crystal; symmetry; system; theory; remark; result; experiment
RbKSn4; F-43m; compare: mixture; PBEsol against the same mixture; -; energy above the competing phase assemblage at the GGA-PBEsol level 19 meV per atom; -
KCu8Se8; Cmmm; wavelength: 633, thickness: 10; r2SCAN; -; "a* (+ red, − green) 25; CIELAB b* -19; CIELAB chroma 32; planar-surface α_s 51 %; visible light transmission (VLT) at 10 nm film thickness 85 %; hyperbolic bandwidth 0.21 eV"; -
Cs2NaBP2; C2/m; -; r2SCAN+rVV10; -; ΔH_f -0.56 eV per atom; -
Nb2SeS3; P-3m1; -; r2SCAN; -; ΔH_f -1.12 eV per atom; -
Li5Sr; P6/mmm; -; isotropic Eliashberg theory in PBEsol; -; superconducting critical temperature T_c from the isotropic Eliashberg equations 0.0 K; -
Na2SO4·H2O; P21; -; r2SCAN; -; "optical dielectric constant 1.97; minimum optical phonon frequency at q = 0 -36 cm-1; highest zone-centre vibrational frequency including the LO shift 3684 cm-1"; -
Li2HF; P3m1; -; r2SCAN; -; average volume per atom 9.9 Å^3/atom; -
Ba2LaVO6; Cmc21; -; r2SCAN, for one domain at 0 K; -; magnitude of d_33 along [001] 3.8 pC/N; -
BiSbTeSe2; P21/m; -; r2SCAN+rVV10; -; average volume per atom 30.1 Å^3/atom; -
Tl3PS4; R3m; -; r2SCAN+rVV10; -; magnetization M 0.00 Bohr magnetons per atom; -
perovskite MgGeO3; Pnma; -; r2SCAN; -; average volume per atom 9.2 Å^3/atom; MgGeO3 (C2/c): volume = 10.88 Å³/atom (293 K, diffraction)
NH4SnF3; Cm; -; a fit to the RPA's screening (on r2SCAN's bands); -; range-separation parameter 1.25 Å⁻¹; -
AgAlI4; I-4; -; r2SCAN+rVV10; -; magnetization M 0.00 Bohr magnetons per atom; -
PtCdIn; P42/mmc; -; r2SCAN; -; "crystal density 10.73 g cm⁻³; energy relative to competing phases 26 meV per atom; cohesion energy 3.51 eV per atom; Fermi-level density of states 0.38 per eV per atom"; -
Rb6CdBr8F32; P422; -; r2SCAN+rVV10; -; "crystal density 3.61 g cm⁻³; energy relative to competing phases 19 meV per atom; cohesion energy 2.66 eV per atom"; -
BiGa(BO3)2; C2; -; r2SCAN; -; average volume per atom 13.2 Å^3/atom; -
NaZnGe; P63/mmc; -; r2SCAN; -; "crystal density 4.60 g cm⁻³; energy relative to competing phases 89 meV per atom; cohesion energy 2.22 eV per atom; Fermi-level density of states 0.33 per eV per atom"; -
Sr(SCN)2; C2/c; -; r2SCAN; without LO-TO splitting; highest Γ-point phonon frequency 2099 cm-1; -
RbH4Cl5; I-4; -; r2SCAN; -; "crystal density 1.88 g cm⁻³; energy relative to competing phases 14 meV per atom; cohesion energy 2.58 eV per atom"; -
K2LiAlAs2; Pmmn; -; r2SCAN+rVV10; -; "crystal density 2.73 g cm⁻³; cohesion energy 2.89 eV per atom"; -
Tl3VO4; P63; -; r2SCAN, averaged at 300 K; -; average hole effective mass 1.48 mₑ; -
CsAgTe; P4/nmm; -; DD-r2SCANH with spin-orbit coupling; -; minimum direct energy gap less the fundamental gap with the dielectric-dependent hybrid DD-r²SCANH 0.08 eV; -
Y3ThIrBr5; Cm; -; r2SCAN+rVV10, from the Fermi surface; -; mean plasma energy ħω_p 1.37 eV; -
stibioclaudetite (SbAsO3); P21/c; -; HSE06; -; "computed minimum direct band gap 4.65 eV; bandgap calculated with spin–orbit coupling (SOC) 4.51 eV"; -